Calculated properties

At the DFT (PBE) level, GeO6Si2 in C2 (+1% uniaxial deformation along [010], cell otherwise fixed) (remark: doubtful) shows a hole mass (harmonic mean over directions) of 3.597 m_e.
According to DFT (PBEsol), NbRuCo in Imma (+1% biaxial strain in the (100) plane) has a lattice constant a of 4.748 Å, a lattice constant b of 5.031 Å, a lattice constant c of 6.968 Å, a density of 10.09 g/cm³, a mean distance to the nearest neighbour of 2.548 Å and a shortest distance from Co to its first shell of neighbours of 2.374 Å.
According to DFT (PBE), CSiTa2 in R-3m has a volume of 14 Å³ per atom.
As measured, unstrained O3PbZr (Amm2) has a volume of 14.36 Å³/atom (diffraction). At the DFT (PBE) level, O3PbZr in Amm2 (-1% [010] uniaxial strain) shows a volume of 15 Å³ per atom.